IrNiSi (#216) was studied in SCAN, where its average DOS within approximately ±0.2 eV of the Fermi level equals 0.829 states/eV per atom and its average Fermi velocity equals 3.540 10⁵ m/s. Zr2TaNbN4 (P2/m) (at 8 GPa) was studied in PBEsol, where its average DOS within approximately ±0.2 eV of the Fermi level equals 0.351 states/eV per atom. Mn2SeTe (P-4m2) was studied in LDA (remark: not the ground state; doubtful), where its average DOS within approximately ±0.2 eV of the Fermi level equals 0.559 states/eV per atom and its degree of spin polarisation around EF equals -37.08 %. Within RPBE, Hf₂ZrC₂N (#156) (biaxially strained by +1.2% in the (0001) plane) is found to have an average DOS within approximately ±0.2 eV of the Fermi level of 0.171 states/eV per atom. Within WC, RuPt (#123) (under biaxial strain of +1.6% in the (001) plane, other dimensions fixed) is found to have an average DOS within approximately ±0.2 eV of the Fermi level of 1.461 states/eV per atom, an average Fermi velocity of 4.478 10⁵ m/s, an energy difference ΔE with respect to the unstrained lattice of 15.38 meV per atom and an average in-plane normal stress (+ tensile, − compressive) of 10.03 GPa. Within PBEsol, MgSi2 (R-3m) is found to have an average DOS within approximately ±0.2 eV of the Fermi level of 0.272 states/eV per atom and an average Fermi velocity of 7.904 10⁵ m/s. CaIn₂C₂ (#10) was studied in r²SCAN, where its average DOS within approximately ±0.2 eV of the Fermi level equals 0.262 states/eV per atom. Within SCAN, IrPdSi2 (Pmn21) is found to have an average DOS within approximately ±0.2 eV of the Fermi level of 0.167 states/eV per atom. Pt₂RuNiSi₄ (#6) was studied in PBEsol (remark: doubtful: the cells may be in different spin or electronic states, so their differences needn't come from the stated change), where its average DOS within approximately ±0.2 eV of the Fermi level equals 0.362 states/eV per atom. Within PBE, Ca3La3Sn2 (Pmmm) is found to have an average DOS within approximately ±0.2 eV of the Fermi level of 0.998 states/eV per atom. Pd₂GeIn (#21) was studied in PBEsol, where its average DOS within approximately ±0.2 eV of the Fermi level equals 0.483 states/eV per atom and its average Fermi velocity equals 5.814 10⁵ m/s. Within WC, Nb₂CuAl (#47) (biaxially strained by +1% in the (001) plane) is found to have an average DOS within approximately ±0.2 eV of the Fermi level of 0.677 states/eV per atom, an average Fermi velocity of 3.751 10⁵ m/s, an energy difference ΔE with respect to the unstrained lattice of 2.374 meV per atom and an average in-plane normal stress (+ tensile, − compressive) of 2.230 GPa. Within LDA, TaMoS₂Se₂ (#187) (biaxially strained by +3% in the (0001) plane) (remark: doubtful: the average over energy may be far from the value at the Fermi level itself, and can even change the other way) is found to have an average DOS within approximately ±0.2 eV of the Fermi level of 0.444 states/eV per atom. Nb₃W₃C₄ (#99) (pressure: 2.5 GPa) was studied in r²SCAN, where its average DOS within approximately ±0.2 eV of the Fermi level equals 0.379 states/eV per atom. Within r²SCAN, Ge₂SiC (#156) (remark: doubtful) is found to have an average DOS within approximately ±0.2 eV of the Fermi level of 0.117 states/eV per atom. Within PBE, IrRhCo₂ (#166) is found to have an average DOS within approximately ±0.2 eV of the Fermi level of 1.501 states/eV per atom, an average Fermi velocity of 3.371 10⁵ m/s, a degree of spin polarisation around EF of -18.34 %, a maximum spin magnetic moment on a single atom of 1.686 μ_B, an intraband plasma frequency ωp (isotropic average) of 7.089 eV and an intraband plasma energy for polarisation parallel to the basal plane of 7.388 eV. Within LDA, PbGeI6 (P312) is found to have an average DOS within approximately ±0.2 eV of the Fermi level of 0.832 states/eV per atom. Within LDA, IrCu (#187) is found to have an average DOS within approximately ±0.2 eV of the Fermi level of 1.222 states/eV per atom and an average Fermi velocity of 2.992 10⁵ m/s. MnGe (manganese monogermanide) (#198) (biaxially strained by -1.5% in the (001) plane) was studied in PBE, where its average DOS within approximately ±0.2 eV of the Fermi level equals 0.433 states/eV per atom, its degree of spin polarisation around EF equals -19.27 % and its maximum spin magnetic moment on a single atom equals 2.264 μ_B. When unstrained MnGe (B20, P213) is measured, the ordered moment is 1.81 μB (for Mn, neutron powder diffraction). Within r²SCAN, TiNbCN (#160) is found to have an average DOS within approximately ±0.2 eV of the Fermi level of 0.343 states/eV per atom. Within LDA, B2 IrAl (remark: doubtful) is found to have an average DOS within approximately ±0.2 eV of the Fermi level of 0.254 states/eV per atom. SiC (carborundum) (#51) (pressure: 4 GPa) was studied in PBE, where its average DOS within approximately ±0.2 eV of the Fermi level equals 0.185 states/eV per atom and its average Fermi velocity equals 8.448 10⁵ m/s. Within PBE, Cr3Si-type Nb₃Pt (biaxially strained by +2% in the (001) plane) is found to have an average DOS within approximately ±0.2 eV of the Fermi level of 1.268 states/eV per atom. A nanosheet of TiVO₄ was studied in PBE, where its average DOS within approximately ±0.2 eV of the Fermi level equals 0.590 states/eV per atom, its degree of spin polarisation around EF equals 100 % and its maximum spin magnetic moment on a single atom equals 0.967 μ_B.